Formula	Space group	Case	experimental value	Functional	Remark	Least direct gap by G0W0 from r2SCAN [eV]	Excess of the least direct gap over the band gap by G0W0 from r2SCAN [eV]
Sn<sub>6</sub>Ag<sub>3</sub>Ir<sub>5</sub>Ta<sub>2</sub>Zr<sub>6</sub>Ge<sub>2</sub>	No. 217	start: r²SCAN	-	G₀W₀@r²SCAN	-	1.05	0.00
NiSr<sub>3</sub>O<sub>4</sub>	No. 139	start: r²SCAN	-	G₀W₀@r²SCAN	-	3.61	0.13
ZnAl3As3S	Pmn21	start: r²SCAN	-	G₀W₀@r²SCAN	-	2.83	0.00
TiLi<sub>2</sub>O<sub>2</sub>	No. 194	start: r²SCAN	-	G₀W₀@r²SCAN	-	1.81	0.19
ZrNaCs<sub>2</sub>TeI<sub>5</sub>	No. 79	start: r²SCAN	-	G₀W₀@r²SCAN	-	3.09	0.02
CsAuGe2Cl6	Pa-3	start: r²SCAN	-	G₀W₀@r²SCAN	-	5.38	0.00
Al<sub>5</sub>Mg<sub>6</sub>CsTe<sub>14</sub>	No. 1	-	-	G₀W₀@r²SCAN	-	3.69	0.06
Hf<sub>2</sub>TeO<sub>6</sub>	No. 14	start: r²SCAN	-	G₀W₀@r²SCAN	-	5.15	0.16
scheelite-type MoBaO<sub>4</sub>	-	start: r²SCAN	optical gap = 4.5 eV (scheelite, powder, ball-milled 5 h at 500 rpm, crystallite size 24 nm, UV-Vis absorption)	G₀W₀@r²SCAN	-	6.61	0.00
RhSmS<sub>3</sub>	No. 62	start: r²SCAN	-	G₀W₀@r²SCAN	4f levels left out	1.45	0.05
BeCsBr<sub>3</sub>	No. 160	-	-	G₀W₀@r²SCAN	-	7.57	0.42
B1 MgS	-	start: r²SCAN	-	G₀W₀@r²SCAN	-	5.69	0.92
TaAgCs<sub>2</sub>Te<sub>4</sub>	No. 70	start: r²SCAN	-	G₀W₀@r²SCAN	-	2.92	0.17
CdBe3Te4	I-42m	start: r²SCAN	-	G₀W₀@r²SCAN	-	3.26	0.04
CsLiBe2I3BrCl2	P1	-	-	G₀W₀@r²SCAN	-	6.72	0.00
Fe<sub>2</sub>Se<sub>3</sub>S	No. 6	start: r²SCAN	-	G₀W₀@r²SCAN	-	1.16	0.30
spinel ZnGa2O4	Fd-3m	-	-	G₀W₀@r²SCAN	-	5.23	0.25
SnK<sub>4</sub>O<sub>4</sub>	No. 2	-	-	G₀W₀@r²SCAN	-	5.10	0.08
CsMgI3	P63/mmc	-	band gap = 4.8 eV (CsNiCl3 type, approximate value)	G₀W₀@r²SCAN	-	5.57	0.17
KGeTaO<sub>5</sub>	No. 15	-	-	G₀W₀@r²SCAN	-	5.80	0.13
MgSnN2	Cmmm	start: r²SCAN	MgSnN2 (alloy, Fm-3m): band gap = 2.3 eV	G₀W₀@r²SCAN	-	2.27	0.00
Mg<sub>4</sub>Li<sub>4</sub>Rb<sub>3</sub>H<sub>5</sub>F<sub>10</sub>	No. 65	start: r²SCAN	-	G₀W₀@r²SCAN	-	9.62	0.00
CsSbS2	C2/c	start: r²SCAN	-	G₀W₀@r²SCAN	-	3.09	0.00
NOPF<sub>6</sub>	No. 1	start: r²SCAN	-	G₀W₀@r²SCAN	-	7.74	0.06